DFT results

Ba2CuO4 [Fmmm] by r²SCAN -> electronic DOS in a window of about ±0.4 eV centered on the Fermi energy 0.568 states/eV per atom
scheelite-type O$_4$VY [I4$_1$/a, #88], Hf substituting for vanadium, substituted fraction x = 1/4 by HSE06 -> calculated maximum gap around the Fermi energy 3.397 eV, calculated HOMO-LUMO gap 0.276 eV, total magnetic moment per cell 1 μB, largest on-site spin moment 0.353 μB; vs lab value: undoped O4VY (I41/amd): band gap 3.8 eV
La$_3$O$_6$Y [P$\bar{6}$m2, #187], neutral vacancy on the La sublattice (site 2 of 3), 30 atoms per supercell, pure elements as reference by r2SCAN+D3(BJ) (remark: doubtful: it includes the strain energy of another functional's geometry) -> formation enthalpy 10.76 eV
Se$_2$V [P6$_3$/mmc, #194], two-dimensional crystal, N = 2 layers by HSE06+D3(BJ) (remark: doubtful) -> E$_{vac}$ − E$_F$ 5.54 eV; vs lab value: Se2V (P-3m1): work function 5 eV (film, 1 layer, 300 K, synchrotron photoemission)
Cl$_2$O$_2$W [Cc, #9], two-dimensional crystal, N = 2 layers by HSE12s -> ionization potential 9.16 eV
RbLiBr2(100) surface [Immm], 10.7 Å thick film by vdW-DF3-opt2 (remark: doubtful: it includes the strain energy of another functional's geometry) -> surface energy γ 0.31 J/m²
Ga3Al3PAs5 [P1], neutral Ga vacancy (site 2 of 3), 24-atom cell, from the pure elements by PET-OMat-S (machine-learned potential) -> formation enthalpy 3.20 eV
ferrous pseudobrookite (FeO$_5$Ti$_2$) by HLE16 -> net spin moment 0.50 μB per atom